Computed values

GLLB-SC predicts that cubic BaTiO3 (-2% [001] uniaxial strain) has a CBM effective mass of 0.73 m₀. When unstrained BaTiO3 (phase not stated) is measured, the electron mass is 10 m_e (smallest effective mass, slightly oxygen-deficient). GGA-PBEsol gives Ni3Sn2Sb2 (C2/m) a density of states within about 0.2 eV of the Fermi energy of 0.423 states/eV per atom. PET-OMAD-S (machine-learned potential) predicts that luzonite-type In0.75Ga0.25As (P-43m) (-1.5% [110] uniaxial strain) has a strain-induced change in total energy of 1.427 meV atom⁻¹ and a σ (uniaxial, tension positive) of -1.123 GPa. GW (G0W0@LDA) gives Cu2O (Pn-3m) (+1.2% biaxial strain in the (110) plane) a computed E_gap of 1.33 eV. As measured, unstrained Cu2O (cuprite, Pn-3m) has a band gap of 2.2 eV. DFT-LDA predicts that ordered Ga0.2Al0.8P0.8As0.2 (R3m) has a CBM effective mass of 0.33 m₀. DFT-LDA predicts that MoReS4 (P-3m1) (at 2 GPa) has an average volume per atom of 16.0 Å³ per atom. PET-OMAD-S (machine-learned potential) gives hexagonal diamond Si (P63/mmc) an average volume per atom of 20.0 Å³ per atom. In experiments on Si (Fd-3m), the volume is 20.02 Å³/atom (298 K, diffraction). GGA-PBE predicts that Al2O3 (C2/c) has a computed direct band gap of 4.726 eV. As measured, Al2O3 (hR10, R-3c) has a band gap of 8.7 eV (ceramic, >99% purity).